Computed values

| formula | symmetry | system | method | remark | atomic volume [Å³/atom] | measured |
|---|---|---|---|---|---|---|
| ZrMoN2 | R-3m | - | PET-OMAD-S (machine-learned potential) | - | 10.7 | - |
| PtS2 (platinum disulfide) | P-3m1 | - | optB86b-vdW | - | 18.2 | volume = 18.26 Å³/atom (diffraction) |
| 21R-silicon carbide | - | - | PET-MAD-S 1.6+D3(BJ) (machine-learned potential) | - | 10.2 | SiC (P3m1): volume = 10.34 Å³/atom (diffraction) |
| C40 chromium disilicide | - | +1% uniaxial strain parallel to [0001] | GGA-PBEsol | - | 11.7 | unstrained CrSi2 (P6422): volume = 12.02 Å³/atom (diffraction) |
| ZrWMo4N6 | P3m1 | +1.5% uniaxial strain parallel to [1-100] | GGA-PBEsol | - | 10.2 | - |
| GeSi11 | C2 | - | DFT-LDA | - | 20.0 | - |
| Pd4GeSi3 | R3 | - | GGA-PBE | - | 15.0 | - |
| HfSnO4 | P-4m2 | pressurized to 20 GPa | GGA-PBE | - | 10.5 | - |
| ordered In0.75Ga0.25Se | I-42m | - | DFT-LDA | - | 24.5 | - |
| Ge5Si7 | P3m1 | +2% uniaxial strain parallel to [1-100] | PET-OMAD-S (machine-learned potential) | - | 21.3 | - |
| CrTiCN | Cm | +3.6% uniaxial strain along [010] | PET-OMat-S (machine-learned potential) | - | 9.5 | - |
| SnPS3 | C2/m | - | optB88-vdW | - | 25.9 | SnPS3 (P21/c): volume = 22.66 Å³/atom (diffraction) |
| In3PAs2 | Imm2 | - | GGA-PBE | - | 28.3 | - |
| Ti2CO2 | I-4m2 | - | GGA-PBE | - | 13.6 | - |
| ordered Sc0.5Ga0.5N | Fd-3m | - | SevenNet-l3i5 (machine-learned potential) | - | 10.7 | - |
| ordered Ga0.4Al0.6P0.4As0.6 | Cm | - | PET-OMat-S (machine-learned potential) | - | 22.5 | - |
| KLaHfRuO6 | F-43m | - | GGA-PBEsol | - | 12.6 | - |
| Zn4S3Se | P3m1 | - | CHGNet 0.3.0 (machine-learned potential) | - | 21.0 | - |
| PtNiCo2 | P4mm | - | GGA-PBEsol | - | 11.7 | - |
| Ba3Mo2O7 | I4/mmm | biaxially strained by -2% in the (110) plane | GGA-PBEsol | - | 14.0 | - |
| LaSi2NbO8 | I-4m2 | - | MACE-MPA-0 (machine-learned potential) | - | 12.3 | - |
| NaCoO2 | C2/m | - | MACE-MPA-0 (machine-learned potential) | doubtful: it relaxed to a cell whose proportions differ from the given one's by over 8% | 10.0 | - |
| Ba2YInSe5 | Cmc21 | biaxially strained by -0.5% in the (001) plane | r²SCAN | - | 30.2 | unstrained Ba2YInSe5 (Cmc21): volume = 29.37 Å³/atom (153 K, diffraction) |
| YSc2InN4 | P2/m | - | GGA-PBE | - | 12.8 | - |